DFT results

Q: What does SevenNet-l3i5 (machine-learned potential) give for AgCuGeTe3 [Cm]?
A: The arithmetic mean of the Voigt and Reuss shear moduli is 12.27 GPa and the aggregate Young's modulus Y (VRH) is 33.59 GPa.

Task: estimate the PET-MAD-S 1.6 (machine-learned potential) result for Al₅C₃P [P6₃mc, No. 186].
Answer: arithmetic mean of the Voigt and Reuss shear moduli 75.54 GPa, aggregate Young's modulus Y (VRH) 189.8 GPa, elastic modulus C11 222.9 GPa, elastic modulus C12 90.56 GPa, elastic modulus C13 55.49 GPa and elastic modulus C33 327.1 GPa

Q: What does PET-OMAD-S (machine-learned potential) give for W₂MoGeSi₅ [Cm, No. 8]?
A: The arithmetic mean of the Voigt and Reuss shear moduli is 159.7 GPa and the aggregate Young's modulus Y (VRH) is 380.8 GPa.

In the lab, CdSe (P63mc) shows a shear modulus of 15.3 GPa, a Young's modulus of 50 GPa, a C11 of 74.1 GPa, a C12 of 45.2 GPa and a C13 of 39.26 GPa (single crystal, 300 K).
Q: What does r2SCAN+D3(BJ) give for wurtzite cadmium selenide [P6₃mc, No. 186]?
A: The arithmetic mean of the Voigt and Reuss shear moduli is 14.35 GPa, the aggregate Young's modulus Y (VRH) is 39.52 GPa, the elastic modulus C11 is 73.73 GPa, the elastic modulus C12 is 46.74 GPa and the elastic modulus C13 is 39.60 GPa.